Computed values

Within DFT-HSE06, lithium hexahydridoplatinate(IV) (Fm-3m) is found to have a calculated band gap Eg of 3.90 eV.

ordered Ga1.5Al0.5O3 (R3) was studied in DFT-HSE06, where its calculated smallest direct gap equals 5.40 eV and its calculated fundamental gap including spin–orbit effects equals 5.21 eV. Experimentally, Ga1.5Al0.5O3 (alloy, monoclinic beta, C2/m) has a band gap of 5.15 eV (film, XPS energy loss onset).

Within DFT-r2SCAN, As4 K1 Ni4 Y1 (P4/mmm) is found to have a cell volume per atom of 18.1 Å³/atom.

Within DFT-r2SCAN, the (001) face of Ir2 La1 Pa1 (Pmmn) is found to have a workfunction of 2.29 eV.

Within r²SCAN+rVV10, Ho1 Sb1 Zr1 (I4/mmm) is found to have a cell volume per atom of 24.8 Å³/atom.

Within our DFT code (PBEsol), Si: silicon with 2 N and 1 H added, in charge state +1, structure e8785a is found to have an energy change from the start of 1.44 eV.

chalcopyrite CuBSe2 (I-42d) was studied in DFT-r2SCAN, where its density ρ equals 5.71 g/cm3, its decomposition energy (negative if stable) equals 42 meV atom⁻¹ and its cohesive energy equals 3.97 eV atom⁻¹.

Within DFT-PBEsol, Pt (substrate)/Co3/Ag2 (cap) strained by −1.5% is found to have an elastic energy Eel of the magnetic film plus cap of 2.34 J m-2.

Tl4OF2 (I-42m) was studied in vdW-DF-cx, where its magnetic moment per atom equals 0.00 Bohr magnetons per atom.

The (001) face of Ca1 Ga2 Y1 (Pmmn) was studied in DFT-PBE, where its specific surface energy equals 0.45 J m-2.

Within PBE in a virtual crystal, W–6Os strained −0.6% glide, +1% normal is found to have a shear modulus μ of 152 GPa, a shear modulus ½(C_11 − C_12) of 157 GPa and a Peierls–Nabarro stress of 0.699 GPa.

Ag3Pd-covered Pd(111) at P = 10000 Pa and T = 180 °C was studied in RPBE (remark: counted from water less hydrogen), where its ΔE(O*) equals 2.13 eV.

Within DFT-r2SCAN, cobalt monoboride (Cmcm) is found to have a cell volume per atom of 7.6 Å³/atom. In experiments on CoB (Pnma), the volume is 7.86 Å³/atom (diffraction).

Within DFT-r2SCAN, Al4 Co1 Nd1 (Pmma) is found to have an enthalpy of formation of -0.51 eV atom⁻¹.

aluminum phosphate (C2/c) was studied in DFT-r2SCAN, where its cell volume per atom equals 22.9 Å³/atom. When AlPO4 (C2/c) is measured, the volume is 22.45 Å³/atom (diffraction).

Within DFT-r2SCAN, Sb3 Si1 Zr5 (P6_3/mcm) (non-spin-polarized) is found to have an enthalpy of formation of -0.90 eV atom⁻¹.

V2Mo2O11 (Imm2) was studied in r²SCAN+rVV10, where its cell volume per atom equals 12.2 Å³/atom.

Within HSE (33% exact exchange) defect energies in mass action, InP containing 10^16.72 Zn atoms/cm³, grown at 850 °C and anion richness 0.48 (0 = anion-poor, 1 = anion-rich) (remark: an upper limit) is found to have a log10 of the compensating charge density in e/cm³ of 12.

The (111) surface of TiFeOsSi (F-43m) (no spin) was studied in DFT-r2SCAN (remark: may be polar), where its specific surface energy equals 3.24 J m-2.

Within DFT-r2SCAN, CaAl2ThO6 (R32) is found to have a density ρ of 6.71 g/cm3 and a cohesive energy of 6.78 eV atom⁻¹.

Within DFT-r2SCAN, Cu1 Ga2 V1 (P4/mmm) is found to have an enthalpy of formation of -0.21 eV atom⁻¹.

Within VASP (PBEsol with hybrid band edges), GaP with 20% GaAs, doped with 10^19.2 cm⁻³ Mg, grown at 1000 °C with anion share 0 and 10^−1.5 bar of hydrogen, annealed at 375 °C is found to have a log10 of the hole concentration in cm⁻³ of 18.45, a log10 of the compensating charge density in e/cm³ of 18.76, a solid solubility as log10(atoms/cm³) of 18.30 and a solute supersaturation Δμ of 0.224 eV.

Cl1 O4 Pa1 Sn2 (P4/mmm) was studied in DFT-HSE06, where its calculated smallest direct gap equals 2.14 eV.

Ba1 Cs2 O8 W2 (C2/c) was studied in DFT-r2SCAN, where its calculated smallest direct gap equals 5.63 eV.

Within vdW-DF-cx, ilmenite-type TiSnO3 is found to have a calculated ΔE (lowest direct gap − fundamental gap, free-standing 1L) of 0.26 eV, a single-layer E_vac − E_VBM (E_vac − EF for a metal) of 5.51 eV, a work function difference ΔΦ between the two faces of a free-standing layer of 0.00 eV, a calculated bulk-to-monolayer band-gap widening of 1.13 eV and a net sheet magnetisation of a free-standing layer of 0 μB per nm².

The (0001) face of Au3 Cs1 Ge3 La2 (P-6m2) (alternative slab cut) was studied in DFT-PBE, where its specific surface energy equals 0.46 J m-2.

Within DFT-r2SCAN, Mg3 Ni1 Pd2 (Cmmm) (remark: the magnetic order is undecided) is found to have a maximum local magnetic moment of 0.33 μB, a μ_0M_s of 0.04 T, a magnitude of the spin polarization at the Fermi level of 7 % and an energy change from FM to the most stable non-FM ordering of 1 meV per magnetic atom.

CuAu-type copper indium telluride was studied in r²SCAN+rVV10, where its density ρ equals 6.03 g/cm3, its decomposition energy (negative if stable) equals -24 meV atom⁻¹ and its cohesive energy equals 3.28 eV atom⁻¹. As measured, CuInTe2 (I-42d) has a cohesive energy of 2.78 eV per atom (mass spectrometry). As measured, CuInTe2 (chalcopyrite, I-42d) has a density of 6.02 g/cm³.

Co1 N1 Sr1 (Cmcm) was studied in r²SCAN+rVV10, where its density ρ equals 5.02 g/cm3, its decomposition energy (negative if stable) equals 18 meV atom⁻¹ and its cohesive energy equals 4.51 eV atom⁻¹.

Cd1 I1 In1 O6 (P4_2nm) was studied in HSE06+D3, where its calculated smallest direct gap equals 2.33 eV, its density ρ equals 6.69 g/cm3 and its decomposition energy (negative if stable) equals 64 meV atom⁻¹.

Within DFT-r2SCAN, B2 Ge1 In3 Ir4 (C2) is found to have a density ρ of 12.94 g/cm3, a cohesive energy of 5.41 eV atom⁻¹ and a total DOS at the Fermi energy of 0.298 per eV per atom.

The (001) face of Nb1 Pt8 Ti1 (P-4m2) was studied in RPBE, where its RPBE ΔE_ads(*H) equals -0.25 eV, its adsorption energy of OH calculated with the RPBE functional equals 0.66 eV and its E_ads(H) − E_ads(OH) (RPBE) equals -0.92 eV.